Calculated properties

HSE03 predicts that the (112̄0) surface of ScZrSnC [P6̄m2] (8.3 Å film) has a mean density of states in a window of roughly ±0.2 eV centred on EF of 0.493 states/eV per atom. rVV10 gives a two-dimensional structure of Ta₃WSe₈ [Cm] (1 layer) a ΔHf of -0.56 eV/atom. GGA-PBEsol predicts that sulfur replacing selenium (S_Se) (5-fold site) in SrYAgSe₃ [Cmcm] (1 in 18) has a computed largest Eg near the Fermi energy of 1.262 eV and a computed highest occupied to lowest unoccupied eigenvalue gap of 1.262 eV. GGA-PBEsol gives CsScS₂ [R3m] a Voigt–Reuss–Hill shear modulus of 28.92 GPa, a modulus of elasticity (Hill average) of 72.83 GPa, an elastic constant C11 of 87.33 GPa, an elastic constant C12 of 30.63 GPa and an elastic constant C13 of 26.21 GPa. HSE gives the (001) surface of CaIr₄Si₂ [P4₂/mnm] (9.6 Å film) a work function Φ of 4.66 eV. r²SCAN predicts that the (110) surface of RbAgC2 [P4/mmm] (15.8 Å film) has a valence band maximum below the vacuum level of 5.08 eV. DFT-LDA gives the neutral fluorine interstitial (Fᵢ) in AsS [C2/m] (36-atom cell, As-rich) (remark: doubtful: it includes the strain energy of another functional's geometry) an energy of formation of -2.90 eV. GGA-PBEsol predicts that TiMo₂RuN₄ [P3̄m1] (remark: doubtful: the cell is unstable against strain in DFT) has an elastic constant C11 of 549.5 GPa, an elastic constant C12 of 235.0 GPa, an elastic constant C13 of 207.6 GPa, an elastic constant C33 of 696.8 GPa and an elastic constant C44 of -66.38 GPa. r²SCAN predicts that copper replacing nickel (Cu_Ni) (site 1 of 2) in CaNi₄O₈ [R3̄m] (1 in 8) (remark: doubtful: it includes the strain energy of another functional's geometry) has a substitution energy of 1.43 eV. r2SCAN+SOC predicts that ScHfPtPd [F4̄3m] has a mean density of states in a window of roughly ±0.4 eV centred on EF of 0.754 states/eV per atom. vdW-DF2 gives I substituting for Te (next to 2 Hf and 1 Zr) in Hf3ZrS5Te3 [Pm] (1 in 6) (remark: doubtful) a net spin magnetization integrated over the cell of 0.009 μB and a maximum local spin moment of 0.002 μB. ADP (force field) predicts that Cr [Pm3̄n] has a mean atomic volume of 13.3 Å³/atom. In the lab, Cr (Im-3m) shows a volume of 11.99 Å³/atom (diffraction). rev-vdW-DF2 gives Hf₆CN [P3̄1c] a mean density of states in a window of roughly ±0.4 eV centred on EF of 0.751 states/eV per atom. r2SCAN+rVV10 predicts that neutral iron on the titanium site (Fe_Ti) in Ti₂FeRh₅B₂ [P4/mbm] (40-atom cell, from the pure elements) (remark: doubtful: it includes the strain energy of another functional's geometry) has an energy of formation of 1.75 eV. r²SCAN gives barium replacing strontium (Ba_Sr) in cubic perovskite CsSrF₃ (1 in 8) a lattice parameter along the a axis of 4.803 Å, a doped-site bond distance d_avg, averaged over the 6 nearest neighbours of 2.484 Å and a relative change in mean atomic volume of 2.477 %. BLYP+U gives cadmium replacing thallium (Cd_Tl) (9-fold site) in Tl₃FeCl₅ [Fmmm] (1 in 12) a net spin magnetization integrated over the cell of 15 μB and a maximum local spin moment of 3.594 μB.